Computed values

compound  space group  system  theory  remark  result  observed
V  Im-3m  -  CHGNet 0.3.0 (machine-learned potential)  -  volume 13.5 Å³/atom  volume = 13.85 Å³/atom (300 K, diffraction)
Nb₂W₃C₂N₃  P6̄m2, #187  +2% (0001) biaxial strain  MACE-MPA-0 (machine-learned potential)  -  volume 10.7 Å³/atom  -
ZnSiAsSb  R3m, #160  -0.5% (0001) biaxial strain  SevenNet-l3i5 (machine-learned potential)  -  energy relative to the unstrained cell 0.270 meV/atom; mean in-plane stress, positive in tension -0.351 GPa  -
InBAsP  Pmn21  -2.4% biaxial strain in the (001) plane  DFT-PBEsol  -  energy relative to the unstrained cell 11.22 meV/atom; mean in-plane stress, positive in tension -4.080 GPa  -
CoCuAl  P3m1, #156  -  EAM (force field)  doubtful: it relaxed to a cell whose proportions differ from the given one's by over 8%  bulk modulus 83 GPa  -
HfSiC₂  P6₃mc, #186  +1% (101̄0) biaxial strain  DFT-r2SCAN  -  static permittivity 16.9  -
AgCuO  Cmcm, #63  +3% (100) biaxial strain  GLLB-SC  -  hole mass (harmonic mean over directions) 1.044 m_e  -
hexagonal diamond Si  P63/mmc  -  PET-OMAD-S (machine-learned potential)  without LO-TO splitting  top optical phonon 500 cm-1  highest zone-centre phonon = 516 cm⁻¹ (4-layer polytype, powder, Raman at room temperature)
ScInAl₂O₆  P3̄m1, #164  -  GW (G0W0 from PBE)  -  theoretical band gap 4.74 eV  -
HgZn₂Se₃  Immm, #71  -  DFT-PBE  doubtful: it includes the strain energy of another functional's geometry  energy of formation -0.24 eV/atom  -
Bi2TiAlO6  P4/mmm  at 3 GPa  PET-OMAD-S (machine-learned potential)  -  volume 11.2 Å³/atom  -
2H delafossite AuAlO₂  -  -  HSE06@PBE  -  theoretical smallest direct gap 2.523 eV  -